Simulation summary

* TiNbCo<sub>4</sub> (F-43m, cubic): rSCAN (remark: doubtful: it includes the strain energy of another functional's geometry) formation enthalpy -0.06 eV atom⁻¹
* LiAgClBr (P4/mmm, tetragonal), +1.2% (100) biaxial strain: DFT-PBEsol volume 20.6 Å³/atom
* sulvanite-type copper tantalum selenide, +1.6% strain applied along the [111] axis: r2SCAN+D3(BJ) theoretical minimum vertical band gap 2.170 eV
* AlCu (P-6m2, hexagonal): SevenNet-l3i5 (machine-learned potential) volume 13.5 Å³/atom; vs measured: AlCu (C2/m): volume 14.03 Å³/atom (diffraction)
* Sn<sub>2</sub>CGe (R3m, rhombohedral): DFT-PBE DOS at E<sub>F</sub> 0.178 states/eV per atom, average v<sub>F</sub> 6.103 10⁵ m/s
* Ba<sub>3</sub>Hf<sub>2</sub>SnO<sub>9</sub> (Cmmm, orthorhombic), under 10 GPa pressure: DFT (LDA) (remark: doubtful) harmonic average of the effective mass of holes over crystal directions 1.078 m_0
* Ru<sub>3</sub>Co<sub>2</sub>NiAl<sub>6</sub> (Cmmm, orthorhombic): TPSS (remark: doubtful: it includes the strain energy of another functional's geometry) formation enthalpy -0.64 eV atom⁻¹
* Fe2RhNi (P4/mmm), +1.5% uniaxial strain along [001], other dimensions held: DFT-PBE mean nearest-neighbor separation 2.534 Å, minimum distance from Fe to its nearest neighbors 2.480 Å, d<sub>max</sub> from Fe to its first coordination shell 2.622 Å
* ZrZn<sub>3</sub> (Pm-3m, cubic): AM05 (remark: without LO-TO splitting) maximum zone-center phonon frequency (no LO-TO splitting) 226 cm-1
* tin (Pm-3m, cubic): DFT-r2SCAN (remark: doubtful) DOS within ~0.4 eV of E<sub>F</sub> 0.523 states/eV per atom
* wurtzite aluminum arsenide: DFT-PBEsol formation enthalpy -0.43 eV atom⁻¹; vs measured: AlAs (F-43m): formation enthalpy -27.8 kcal/mol (298 K)
* Hg<sub>3</sub>S<sub>2</sub>Se (I-4m2, tetragonal): PET-OMat-S (machine-learned potential) bulk modulus K 46 GPa
* Pb<sub>3</sub>HfTi<sub>2</sub>O<sub>9</sub> (Cmm2, orthorhombic): DFT-r2SCAN theoretical band-gap energy 2.49 eV
* D019 Ti3Ga (P63/mmc), +1.5% biaxial strain in the (0001) plane, other dimensions held: DFT-r2SCAN min. optical phonon freq. at Γ (imag. as negative) 138.2 cm-1
* cadmium telluride (Fm-3m, cubic), in the unit cell of MnTe: MACE-MPA-0 (machine-learned potential) bulk modulus K 106 GPa; vs measured: CdTe (zincblende, F-43m): bulk modulus 42 GPa (powder, high-pressure XRD)
* Li3Ni3TiO8 (C2/c): PBE+U volume 9.4 Å³/atom
* YMnNi<sub>2</sub>Pb<sub>2</sub> (Amm2, orthorhombic): DFT-PBE largest local spin magnetic moment μ<sub>spin</sub> 3.450 μB
* AlB3N4 (Imm2), at 6 GPa: r2SCAN+D3(BJ) cell parameter a 2.616 Å, unit-cell edge length b 11.52 Å, c-axis length 4.676 Å, mass density 2.720 g/cc, mean nearest-neighbor separation 1.488 Å, minimum distance from Al to its nearest neighbors 1.649 Å
* CoIr<sub>2</sub>Si<sub>6</sub> (P-3m1, trigonal): SevenNet-l3i5 (machine-learned potential) min. optical phonon freq. at Γ (imag. as negative) 43.22 cm-1
* rutile-type calcium chloride, under 1.5 GPa pressure: SCAN CBM effective mass 0.84 m_0
* LaYNb<sub>2</sub>O<sub>8</sub> (P2, monoclinic): PET-OMat-S (machine-learned potential) volume 13.4 Å³/atom
* Be4I5Br3 (P1), -1.5% biaxial strain in the (001) plane: HSE06@PBE theoretical minimum vertical band gap 5.311 eV
* Rb3Sb (Fm-3m), at 2 GPa: PBE+D3 harmonic average of the effective mass of holes over crystal directions 0.783 m_0
* GeHfCSn (R3m, rhombohedral), under 1 GPa pressure: DFT-PBE DOS within ~0.2 eV of E<sub>F</sub> 0.387 states/eV per atom, average v<sub>F</sub> 7.231 10⁵ m/s